Calculated properties

Within r2SCAN meta-GGA, K₇NaBaCu (P-3m1) is found to have a volume of 63.0 Å³ per atom.
Within r2SCAN meta-GGA, KAg₃Se₂ (C2/m) is found to have a density of 5.96 g/cm³, an energy above competing phases of -8 meV/atom and a cohesive energy of 2.93 eV/atom.
Tl₂GeTe₃ (Pnma) (temperature: 800) was studied in PET-MAD, by heating in classical dynamics, where its temperature of its mean structure's first change of symmetry in dynamics under a universal potential equals 475 K.
TlSrO₂Cl (C2/m) was studied in HSE06 hybrid DFT, where its calculated band gap equals 2.90 eV.
La₃Cu₃Sb₄ (I-43d) was studied in DFT (PBE), where its volume equals 24.3 Å³ per atom.
Within r2SCAN meta-GGA, KMn₂P₂ (Pnma) is found to have a volume of 20.5 Å³ per atom.
MgV₈O₉ (P-1) was studied in r2SCAN meta-GGA, where its volume equals 9.7 Å³ per atom.
Cs2Hg3Te4 (Pnma) was studied in r2SCAN+rVV10 (remark: the crystal is unstable), where its energy given off on taking up O2 equals 4.26 eV per molecule.
Within r2SCAN meta-GGA, Ca2Ir3Zn14 (R-3m) is found to have a calculated band gap of 0.00 eV.
Li₂SrAs₂ (I4/mmm) was studied in r2SCAN+rVV10, where its energy of formation equals -1.00 eV per atom.
Within DFT (PBE), D8m pentavanadium trisilicide is found to have a net moment of 0.00 μB per atom.
GdTa4C5 (I4/m) was studied in r2SCAN meta-GGA, where its energy of formation equals -0.56 eV per atom.
GaAsO₃ (Pnma) was studied in HSE06 hybrid DFT, where its calculated band gap equals 3.69 eV.
Sr₂InF₇ (Aem2) was studied in r2SCAN meta-GGA, where its density equals 5.14 g/cm³, its energy above competing phases equals 32 meV/atom and its cohesive energy equals 4.89 eV/atom.
Within HSEsol, LiAlPoTe (I212121) is found to have an energy of formation of -0.71 eV per atom.
Within rev-vdW-DF2, AsClF₆ (P1) is found to have a volume of 17.0 Å³ per atom.
CaCdSi₂O₄(OH)₄ (P1) was studied in r2SCAN+rVV10, where its energy of formation equals -2.17 eV per atom.
Within r2SCAN meta-GGA, CaPt6B3 (P3m1) is found to have a net moment of 0.00 μB per atom.
Within DFT (PBE), Li4Cr2O7(O2) (P1) (no spin) is found to have an energy of formation of -1.80 eV per atom.
Within constrained RPA (on r2SCAN's bands without spin), molybdenum trifluoride (MoF₃) (P6₃/mcm) (bands: r2scan) is found to have a repulsion U in the frontier d bands by constrained RPA of 5.8 eV, a Hund's coupling J in the frontier d bands by constrained RPA of 0.43 eV, a ratio U/W of the frontier d bands by constrained RPA of 3.51 and a ratio of the cost of moving an electron between two ions to its orbitals' spread by hopping of 4.53.
zincblende magnesium telluride was studied in DFT (PBEsol), where its volume equals 33.4 Å³ per atom. Measurements on MgTe (P63mc) find a volume of 33.00 Å³/atom (diffraction).
Fe₃Br₆Cl₂ (P1) was studied in r2SCAN meta-GGA, where its largest atomic moment equals 3.66 μB, its magnetisation equals 0.22 T and its lead of parallel spins over the best other order equals -76 meV per magnetic atom.
Within r2SCANh, Li₂ZnAl₂S₅ (P2₁) is found to have a calculated band gap of 4.72 eV.
Within r2SCAN+rVV10, thallium(I) orthovanadate (Tl₃VO₄) (Imm2) is found to have an energy of formation of -1.69 eV per atom.
Within HSE06 hybrid DFT, double perovskite LiLa₂TaO₆ is found to have a calculated least direct gap of 5.64 eV.
Within r2SCAN+U, BaMn2CmO6 (P4/mmm) is found to have a density of 8.32 g/cm³ and a states at Fermi level of 0.09 per eV per atom.
Within r2SCAN+rVV10, CuFe3O5 (C2/m) is found to have a density of 5.19 g/cm³, an energy above competing phases of 64 meV/atom and a cohesive energy of 5.15 eV/atom.
ordered FrI₀.₅Br₂.₅ (C2/m) was studied in r2SCAN+rVV10, where its calculated band gap equals 1.85 eV.
Within DFT (PBE), Na3As-type K3As (P63/mmc) is found to have a density of 2.07 g/cm³, an energy above competing phases of -81 meV/atom and a cohesive energy of 1.73 eV/atom. As measured, K3As (P63/mmc) has a density of 2.14 g/cm³.
Within r2SCAN meta-GGA, InPaF₆ (P4₂/m) is found to have a net moment of 0.00 μB per atom.
Au4InBi (F-43m) was studied in r2SCAN meta-GGA, where its net moment equals 0.00 μB per atom.
Within r2SCAN meta-GGA, Cd₂As₃I (C2/c) is found to have a volume of 27.2 Å³ per atom. In the lab, Cd2As3I (C2/c) shows a volume of 26.35 Å³/atom (diffraction).